Calculated properties

| Formula | Space group | System | Method | Remark | Result | measured |
|---|---|---|---|---|---|---|
| Al1 Ga4 N1 P4 | R3m | - | DFT-PBEsol | - | volume 18.1 Å³ per atom | - |
| Mg4HgO5 | Immm | - | DFT (LDA) | - | mean electron mass 0.34 electron masses | - |
| TiWO5 | Pm | -1.2% uniaxial strain along [001] | DFT-PBEsol | - | energy relative to the unstrained cell 1.070 meV/atom; uniaxial stress, positive in tension -2.137 GPa | - |
| rhenium telluride ReTe2 | Pa-3 | - | PW91 | doubtful | density of states within about 0.4 eV of the Fermi level 0.989 states/eV per atom | - |
| hafnium zirconium nitride HfZrN2 | P4/mmm | at 3 GPa | DFT-PBEsol | - | lowest optical phonon at the zone centre (negative if imaginary) 179.7 cm⁻¹ | - |
| CsPdCrF6 | Imma | - | PBE+U | - | largest spin moment on one atom 2.870 μB | - |
| Ge1 O4 Si1 | P21 | - | DFT-PBE | - | volume 16.1 Å³ per atom | - |
| Mn2 Se1 Te1 | P-6m2 | +1% biaxial strain in the (11-20) plane, other dimensions held | DFT (LDA) | doubtful | density of states within about 0.2 eV of the Fermi level 0.127 states/eV per atom | - |
| 2H delafossite CuAlO2 | - | - | DFT-PBEsol | - | static permittivity 9.5 | CuAlO2 (R-3m): static permittivity 5.5 (single crystal, along c, polarized infrared reflectance) |
| C2 Ge1 Pb3 | P3m1 | - | DFT-PBEsol | doubtful: the k-mesh, or the interpolation on it, may be too coarse | density of states within about 0.2 eV of the Fermi level 0.228 states/eV per atom | - |
| Li2NbOsO6 | R3 | -2.4% biaxial strain in the (0001) plane | DFT-r2SCAN | - | largest spin moment on one atom 2.075 μB | - |
| cubic CsPbBr3 | Pm-3m | +1.5% biaxial strain in the (001) plane, other dimensions held | GW (G₀W₀@PBE) | - | theoretical band gap 2.32 eV | - |
| Cu2 Ga2 S3 Se1 | Pc | - | DFT-PBE | doubtful: it includes the strain energy of another functional's geometry | energy of formation -0.54 eV per atom | - |
| AlBSb2 | R3m | - | LDA (VWN) | - | theoretical band gap 0.00 eV | - |
| Sn2Ge2SeSTe2 | Pm | +1.5% biaxial strain in the (001) plane | DFT (LDA) | - | mean in-plane stress, positive in tension 0.847 GPa | - |
| calcite-type InBO3 | - | -4.5% biaxial strain in the (10-10) plane | PET-OMAD-S (machine-learned potential) | - | volume 10.0 Å³ per atom | unstrained InBO3 (R-3c): volume 10.36 Å³/atom (296 K, diffraction) |